Calculated properties

Formula & Space group & System & Functional & Remark & Result & measured \\
\hline
K4LiFe3Cl14 & C2/m & - & r2SCAN+U+rVV10 & - & volumetric mass density 2.45 g/cm³; energy relative to the most stable decomposition products 75 meV/atom & - \\
MnMoN2 & R3m & - & DFT-r2SCAN & - & B0 256 GPa & - \\
Sr2Sc2O5 & Pnma & - & DFT-r2SCAN & - & average volume per atom 14.9 Å^3/atom & - \\
Sc2AlSi2 & P4/mbm & - & DFT-r2SCAN & - & ΔEf -0.74 eV atom⁻¹ & - \\
LiFe2F6 & P42nm & - & r2SCAN+U & - & max. AM spin splitting 0.02 eV; average altermagnetic spin splitting 0.007 eV; altermagnetic (AM) stabilisation energy ΔE = min(E_non-AM) − min(EAM) 2.6 meV per magnetic atom & - \\
Ag3Ga2P3 & Pm & - & r2SCAN+rVV10 & - & average volume per atom 18.9 Å^3/atom & - \\
Hf2Nb2Mn6GaAl(10-14) & R3m & - & DFT-r2SCAN & - & surface energy per unit area 2.26 J/m² & - \\
ZrTiO4 & Cmmm & - & DFT-r2SCAN & - & shear modulus G 108 GPa; E 278 GPa & ZrTiO4 (alloy, Pbcn): Young's modulus = 161 GPa (impulse excitation on ceramics of several porosities) \\
Mn4CoGa(201) & P42/mmc & - & DFT-r2SCAN & - & surface energy per unit area 1.87 J/m² & - \\
MnSe & P4/nmm & - & DFT-r2SCAN & - & total magnetic moment per atom 0.00 Bohr magnetons per atom & - \\
Na3AgCd2Bi2O & Immm & (011) surface & DFT-r2SCAN & - & WF 3.71 eV & - \\
TiSn3Sb5 & P2221 & spin polarization neglected & r2SCAN+rVV10 & - & average volume per atom 27.9 Å^3/atom & - \\
BiMoSbSe5 & P1 & - & r2SCAN+rVV10 & - & theoretical minimum vertical gap between the valence and conduction bands 0.66 eV & - \\
Cs2O & Fm-3m & (111) surface & DFT-r2SCAN & - & surface energy per unit area 0.15 J/m² & - \\
LiSc2O3 & Cmcm & - & DFT-r2SCAN & - & volumetric mass density 3.92 g/cm³; energy relative to the most stable decomposition products 24 meV/atom; E_coh 6.24 eV atom⁻¹; total DOS at the Fermi energy 0.17 per eV per atom & - \\
TiO2 & Pn-3m & - & DFT-r2SCAN & - & average volume per atom 12.4 Å^3/atom & TiO2 (P42/mnm): volume = 10.38 Å³/atom (diffraction) \\
Mn4PbAs2 & P63/mmc & - & r2SCAN with spin-orbit coupling, self-consistent & - & K (self-consistent r2SCAN+SOC) 11.33 MJ/m³; MCA energy per magnetic atom calculated self-consistently with r²SCAN 2.329 meV & - \\
LaYIn4 & Pmma & - & the RPA on formation and cohesion (on r2SCAN's orbitals) & from fcc In & RPA formation energy -0.55 eV atom⁻¹ & - \\
Ge3S5 & C2/m & - & r2SCAN+rVV10 & - & theoretical band gap 2.22 eV & - \\
MnFeAs2 & Pmn21 & - & DFT-r2SCAN & - & volumetric mass density 6.98 g/cm³; E_coh 3.63 eV atom⁻¹; total DOS at the Fermi energy 0.287 per eV per atom & - \\
Mn8Al4B8PoO24S & P-42m & - & r2SCAN+U & - & volumetric mass density 3.83 g/cm³; energy relative to the most stable decomposition products 9 meV/atom & - \\
RuTeS & Pbca & - & r2SCAN+rVV10 & - & total magnetic moment per atom 0.00 Bohr magnetons per atom & - \\
Ni7B & R-3 & - & DFT-r2SCAN & - & volumetric mass density 8.67 g/cm³; energy relative to the most stable decomposition products 136 meV/atom; E_coh 4.83 eV atom⁻¹; total DOS at the Fermi energy 1.17 per eV per atom & - \\
Mn3TiTe4 & P-43m & - & DFT-r2SCAN & - & B0 40 GPa & - \\